Calculated properties

trigonal TaNbN2 (space group P31m, no. 157) by AM05 -> density of states within about 0.4 eV of the Fermi level 0.123 states/eV per atom
tetragonal Ti3CrN4 (space group P4/mmm, no. 123), neutral vacancy on the Cr sublattice, 32-atom supercell by DFT-r2SCAN -> density of states within about 0.4 eV of the Fermi level 0.341 states/eV per atom, spin polarisation near the Fermi level 7.36 %, net spin moment of the cell 2.405 μB, largest spin moment on one atom 2.483 μB
TaSiC2 (space group P63mc), N substituting for C (next to 3 Si and 1 Ta), 25% N by AM05 -> density of states within about 0.4 eV of the Fermi level 0.493 states/eV per atom
cubic Co (space group Fm-3m, no. 225) by DFT-r2SCAN -> density of states within about 0.4 eV of the Fermi level 0.751 states/eV per atom, spin polarisation near the Fermi level -66.99 %, largest spin moment on one atom 1.917 μB [experiment: Co (cubic close-packed (fcc), nanocrystalline, Fm-3m): ordered moment 1.8 μB (film, 21.6 nm, for Co, 300 K, SQUID magnetometry)]
Si5Ge3Sn2 (space group R3m), Mn substituting for Si (site 2 of 5), 20% Mn by DFT-PBEsol -> density of states within about 0.4 eV of the Fermi level 0.346 states/eV per atom
hexagonal MgGdGa (space group P-62m, no. 189) by DFT-PBEsol -> density of states within about 0.4 eV of the Fermi level 0.636 states/eV per atom, spin polarisation near the Fermi level -36.38 %, largest spin moment on one atom 6.971 μB
Bi2SbAs3 (space group Cm) by rev-vdW-DF2 -> density of states within about 0.4 eV of the Fermi level 0.205 states/eV per atom
orthorhombic Hf2TiWSi8 (space group C222, no. 21), neutral C interstitial, 24-atom supercell by DFT-PBE -> density of states within about 0.4 eV of the Fermi level 0.317 states/eV per atom
Ta5W3 (space group Im-3m) by DFT-PBE -> density of states within about 0.4 eV of the Fermi level 0.906 states/eV per atom
trigonal TaSi3C4 (space group P3m1, no. 156), neutral vacancy on the Ta sublattice, 32-atom supercell by DFT-PBE (remark: doubtful) -> density of states within about 0.4 eV of the Fermi level 0.158 states/eV per atom
cubic VC by optB88-vdW -> density of states within about 0.4 eV of the Fermi level 0.586 states/eV per atom
anti-CdI2-type Ag2F by PBE+D3 (remark: doubtful) -> density of states within about 0.4 eV of the Fermi level 0.122 states/eV per atom
HfZr2N3 (space group P-3m1), Nb substituting for Zr (site 2 of 3), 25% Nb by DFT-PBEsol -> density of states within about 0.4 eV of the Fermi level 0.329 states/eV per atom
trigonal Sn2SiGe3 (space group P3m1, no. 156), neutral vacancy on the Ge sublattice (next to 1 Ge and 3 Sn), 24-atom supercell by DFT-PBEsol (remark: doubtful) -> density of states within about 0.4 eV of the Fermi level 0.276 states/eV per atom
trigonal VMoSTe3 (space group P3m1, no. 156), I substitutional on Te (site 2 of 3), 1 out of 12 by rVV10 -> density of states within about 0.4 eV of the Fermi level 0.365 states/eV per atom, spin polarisation near the Fermi level -27.35 %, net spin moment of the cell 2.922 μB, largest spin moment on one atom 0.715 μB
tetragonal HfTi6N7 (space group I4/mmm, no. 139), S substitutional on N (site 3 of 4), 7.14% S substitution by DFT-PBEsol -> density of states within about 0.4 eV of the Fermi level 0.378 states/eV per atom